Calculated properties

rhombohedral MoTiCN (space group #160), at 6 GPa | r2SCAN | lattice constant a: 3.016 Å | lattice constant c: 15.00 Å | density: 7.159 g/cm³ | mean distance to the nearest neighbour: 2.111 Å | shortest distance from C to its first shell of neighbours: 2.096 Å | longest distance from C to its first shell of neighbours: 2.116 Å
orthorhombic Cd2PbSTe2 (space group #44) | HSE06 | lattice constant a: 4.489 Å | lattice constant b: 4.764 Å | lattice constant c: 19.83 Å | density: 5.634 g/cm³ | mean distance to the nearest neighbour: 2.761 Å | shortest distance from Te to its first shell of neighbours: 2.819 Å
tetragonal Pd5Fe3 (space group #123), -1.6% uniaxial strain along [100] | r2SCAN | magnetic moment: 1.4 μB per atom
monoclinic Ta4HfC3N (space group #8), +0.5% uniaxial strain along [100] | r2SCAN | longest distance from Ta to its first shell of neighbours: 2.267 Å | mean transverse strain: -0.122 %
Pd6Au5In (space group P2/m) | PBEsol | shear modulus (Hill average): 44.11 GPa | Young's modulus (Hill average): 122.3 GPa | Poisson's ratio (Hill average): 0.387 | longitudinal speed of sound in a polycrystal: 3.977 km/s | transverse speed of sound in a polycrystal: 1.709 km/s | elastic Debye temperature: 228.5 K
PbHfO3 (space group R3c) | HSE06 | median energy of the optical transitions: 7.585 eV
tetragonal GaNiPdMn (space group #119), -1% biaxial strain in the (001) plane | PBEsol | strain normal to the (001) plane: 1.192 %
cubic Cr4NbTa11 (space group #221), -2% uniaxial strain along [111] | r2SCAN | density of states within about 0.4 eV of the Fermi level: 1.177 states/eV per atom | energy relative to the unstrained cell: 1.473 meV/atom | uniaxial stress, positive in tension: -1.841 GPa
L12 InAg3, +1.2% uniaxial strain along [110] | SevenNet-l3i5 (machine-learned potential) | energy relative to the unstrained cell: 0.182 meV/atom | uniaxial stress, positive in tension: 0.251 GPa
orthorhombic GaAlHgNi3 (space group #47), -0.5% biaxial strain in the (001) plane | r2SCAN | density of states within about 0.4 eV of the Fermi level: 0.454 states/eV per atom | energy relative to the unstrained cell: 0.410 meV/atom | mean in-plane stress, positive in tension: -1.005 GPa
triclinic CH6N3O4Re (space group #2), at 2 GPa | rVV10 | median energy of the optical transitions: 7.228 eV
Y3As2Bi (space group P-3m1), P-3m1 order with 17% unlike pairs | MS-PBEl (remark: doubtful: it includes the strain energy of another functional's geometry) | energy relative to the P-3m1 order with 33% unlike pairs: -1.671 meV/atom
tetragonal In5Cu (space group #123), -3% biaxial strain in the (100) plane | r2SCAN+D3(BJ)-ATM | volume: 22 Å³ per atom
tetragonal LiBGeO4 (space group #82), +1% biaxial strain in the (110) plane | GW (G₀W₀@PBE) | calculated band gap: 7.4 eV
orthorhombic MoNbSe4 (space group #51) | GFN1-xTB (tight binding) | volume: 19 Å³ per atom
Mn4Fe3Ni (space group P-4m2) | PBEsol (remark: doubtful) | density of states within about 0.2 eV of the Fermi level: 0.841 states/eV per atom | spin polarisation near the Fermi level: -15.38 % | largest spin moment on one atom: 2.166 μB
tetragonal Al2Pt3Co (space group #99), on the lattice of CoNi3Al2 | PBEsol (remark: doubtful) | spin polarisation near the Fermi level: -31.02 % | largest spin moment on one atom: 0.670 μB
orthorhombic C12H4N4S3 (space group #33), at 3 GPa | DD-r2SCANH | calculated smallest direct gap: 2.234 eV
MgSc3O (space group Cmcm) | optB86b-vdW | density of states within about 0.2 eV of the Fermi level: 0.799 states/eV per atom
Ca4N2BrI (space group R-3m) | PET-MAD-S 1.6 (machine-learned potential) | elastic constant C44: 33.17 GPa | Poisson's ratio (Hill average): 0.214 | longitudinal speed of sound in a polycrystal: 5.317 km/s | transverse speed of sound in a polycrystal: 3.206 km/s | elastic Debye temperature: 379.2 K
K2SrZn2Se3S (space group P1), P1 order with 41% unlike pairs | r2SCANh | calculated band gap: 2.7 eV
W3MoN4 (space group Fmm2) | PBEsol+DMFT | largest lasting moment of a d shell in the paramagnet: 0.091 μB | largest instantaneous moment of a d shell: 1.709 μB | mass enhancement of the quasiparticles: 1.037
orthorhombic carbon diselenide (CSe2) (space group #62) | r2SCAN+rVV10 | volume: 29 Å³ per atom
cubic triiron tetraselenide (Fe3Se4) (space group #227) | optB86b-vdW (remark: not the ground state; doubtful: the result may owe much to the strain of another method's geometry) | magnetic moment: 0.9 μB per atom; vs observed: Fe3Se4 (C2/m): saturation moment per atom = 0.1671 μB (powder, experimental value quoted from Tewari 2020)
UCo4Sn (space group F-43m) | WC | density of states within about 0.2 eV of the Fermi level: 1.251 states/eV per atom
trigonal AgRh3Ir2 (space group #156), on the lattice of Ir2Co3Ag | r2SCAN | density of states within about 0.2 eV of the Fermi level: 1.058 states/eV per atom
monoclinic InZnPd4Sc2 (space group #12), C2/m order | PET-OMAD-S (machine-learned potential) | transverse speed of sound in a polycrystal: 1.818 km/s | elastic Debye temperature: 241.8 K
tetragonal Zr4N2O5 (space group #108), -2% biaxial strain in the (110) plane | PBEsol | calculated band gap: 2.3 eV
InGa3P2Sb2 (space group Cc) | SCAN0 (remark: doubtful: it includes the strain energy of another functional's geometry) | energy relative to the Cmm2 order: 6.895 meV/atom
monoclinic H8Mn3P2O12 (space group #14) | r2SCAN (remark: not the ground state) | formation energy: -1.7 eV per atom
tetragonal Al10Co2NbTaTi2 (space group #139) | PBEsol | calculated band gap: 0.0 eV
trigonal Cd5ZnO6 (space group #157) | SevenNet-l3i5 (machine-learned potential) | volume: 16 Å³ per atom